revPBE gives Zr3Ta3Mo2Si4 (space group Amm2) a DOS within ~0.4 eV of E_F of 0.652 states/eV per atom.
PBE predicts that ordered K0.5Rb0.5H (space group P4/mmm) (remark: without LO-TO splitting) has a maximum zone-center phonon frequency (no LO-TO splitting) of 749 cm-1.
RPBE predicts that Mg2SnSiO6 (space group R3) has an effective mass of electrons of 0.38 m_e.
PBEsol gives HfZrCoP (space group Pm) (remark: doubtful: it includes the strain energy of another functional's geometry) a formation energy per atom of -1.01 eV/atom.
PET-MAD-S 1.6 (machine-learned potential) gives zinc-blende aluminum arsenide (space group F-43m) (+2% isotropic strain within the (111) plane) a volume of 23.6 Å3/atom. In the lab, unstrained AlAs (F-43m) shows a volume of 22.67 Å³/atom (diffraction).
LDA gives TiSiGe (space group C2/m) (-1.2% isotropic strain within the (001) plane) a DOS within ~0.4 eV of E_F of 0.300 states/eV per atom, an energy difference ΔE with respect to the unstrained lattice of 3.567 meV per atom and a mean in-plane stress σ_∥ (positive = tensile) of -3.302 GPa.
SevenNet-l3i5+D3(BJ) (machine-learned potential) gives Mg2SiCO6 (space group R32) (remark: without LO-TO splitting) a maximum zone-center phonon frequency (no LO-TO splitting) of 1311 cm-1.
PBEsol predicts that MgCrO4 (space group Cmcm) (+2% uniaxial strain along [001], other dimensions held) has a hole effective mass (harmonic mean over directions) of 2.091 m_e, an energy difference ΔE with respect to the unstrained lattice of 1.052 meV per atom and a uniaxial stress (+ tensile, − compressive) of 1.821 GPa.
r2SCAN predicts that Al2NP (space group P3m1) (+2% isotropic strain within the (0001) plane) has a volume of 15.4 Å3/atom.
PBE gives Rb3TiF7 (space group P4/mbm) (uniaxial strain ε = -1% along [100]) an energy difference ΔE with respect to the unstrained lattice of 0.188 meV per atom and a uniaxial stress (+ tensile, − compressive) of -0.174 GPa.
WC predicts that MnFe2Al (space group R-3m) has a maximum spin magnetic moment on a single atom of 2.001 μ_B.
LDA predicts that GeSc4Te7 (space group P-3m1) has an effective mass of electrons of 0.60 m_e.
HSE06@PBE predicts that In3GaSe3S (space group P3m1) (-1.6% biaxial strain in the (0001) plane) has a calculated minimum vertical band gap of 1.392 eV.
LDA gives LaFe2Ge2 (space group I4/mmm) a DOS within ~0.2 eV of E_F of 0.765 states/eV per atom.
PBE predicts that MnFe2Co (space group P3m1) has a DOS within ~0.2 eV of E_F of 1.322 states/eV per atom, an average band velocity magnitude at E_F of 2.633 10⁵ m/s, a spin polarisation of the electronic states near the Fermi level of 3.15 %, a maximum spin magnetic moment on a single atom of 1.271 μ_B, an intraband plasma frequency ω_p (isotropic average) of 5.348 eV and an in-plane Drude plasma frequency of 5.665 eV.
PBEsol gives Sc3C2Cl (space group P-3m1) (remark: without LO-TO splitting) a maximum zone-center phonon frequency (no LO-TO splitting) of 619 cm-1.
PBE gives CoNi3B2 (space group Fmm2) (+0.75% isotropic strain within the (001) plane) a DOS within ~0.2 eV of E_F of 0.717 states/eV per atom, a spin polarisation of the electronic states near the Fermi level of -15.74 %, a maximum spin magnetic moment on a single atom of 0.744 μ_B, an energy difference ΔE with respect to the unstrained lattice of 1.264 meV per atom and a mean in-plane stress σ_∥ (positive = tensile) of 3.254 GPa.
MEAM (force field) predicts that MgAl (space group P2/m) (uniaxial strain ε = +0.5% along [001]) has an energy difference ΔE with respect to the unstrained lattice of 0.108 meV per atom and a uniaxial stress (+ tensile, − compressive) of 0.347 GPa.
PBE+D3(BJ) predicts that Mo3ReS5Se3 (space group P3m1) (under biaxial strain of +1.6% in the (0001) plane, other dimensions fixed) has a maximum spin magnetic moment on a single atom of 0.394 μ_B, an energy difference ΔE with respect to the unstrained lattice of 5.509 meV per atom and a mean in-plane stress σ_∥ (positive = tensile) of 3.262 GPa.
PBEsol predicts that Cd2HgZnS4 (space group P3m1) (P3m1 order with 30% unlike pairs) has a volume of 23.5 Å3/atom.
PBEsol predicts that Sr2TiRuO6 (space group P4/mmm) has a formation energy per atom of -2.62 eV/atom.
LDA predicts that NbMo7 (space group C2/m) has a volume of 15.3 Å3/atom.
MACE-MPA-0+D3(BJ) (machine-learned potential) predicts that half-Heusler LuNiBi (-0.5% isotropic strain within the (001) plane) has a volume of 21.0 Å3/atom.
GLLB-SC gives TiHfO4 (space group Cmmm) an effective mass of electrons of 1.21 m_e.
r2SCAN predicts that HfZrTi2O8 (space group Cm) (uniaxial strain ε = -3% along [010]) has a volume of 13.1 Å3/atom.
Stillinger-Weber (force field) gives ordered Cd0.5Hg0.5Te (space group P3m1) (uniaxial strain ε = +1.2% along [1-100]) a volume of 34.0 Å3/atom.
r2SCAN gives Na3LiZn2S4 (space group Imm2) (+2.4% strain along the [100] axis, no transverse cell relaxation) (remark: doubtful) a hole effective mass (harmonic mean over directions) of 0.732 m_e.
RPBE predicts that Al3NiN (space group Pm-3m) has a bulk elastic modulus of 137 GPa.
PET-MAD-S 1.6 (machine-learned potential) gives strontium hafnium sulfide (space group P3m1) (remark: without LO-TO splitting) a maximum zone-center phonon frequency (no LO-TO splitting) of 354 cm-1.
PBE gives Cd3ZnSe2Te2 (space group P3m1) a Hill shear modulus of 13.67 GPa, a modulus of elasticity (Hill average) of 36.79 GPa, a single-crystal elastic constant C11 of 56.13 GPa, a single-crystal elastic constant C12 of 31.75 GPa, a single-crystal elastic constant C13 of 27.41 GPa and a single-crystal elastic constant C33 of 74.26 GPa.
r2SCAN gives MoSiC2 (space group P3m1) (+3% isotropic strain within the (10-10) plane) a volume of 12.1 Å3/atom.
PBEsol gives ordered InP0.6As0.4 (space group R3m) (-1.2% isotropic strain within the (0001) plane) a lattice parameter a of 4.166 Å, a unit cell dimension c of 52.03 Å, a theoretical density of 5.204 g/cm3, an average nearest-neighbor distance of 2.555 Å, a shortest P–neighbor distance in the first coordination shell of 2.542 Å and a first-shell P bond distance (max.) of 2.549 Å.